We ran r2SCAN on CaLaRh4In2 (space group P-6m2, No. 187) and found that its volume is 20.5 Å³/atom.
We ran r2SCAN on ZrRh4Zn2Al (space group P4/mmm, No. 123) and found that its volume is 14.3 Å³/atom.
We ran r²SCAN+rVV10 on Tl2CeYS4 (space group P2/m, No. 10) and found that its volume is 26.9 Å³/atom.
We ran r2SCAN on UNTe (space group P4/nmm, No. 129) and found that its volume is 21.9 Å³/atom. Measurements on it find a volume of 19.60 Å³/atom (diffraction).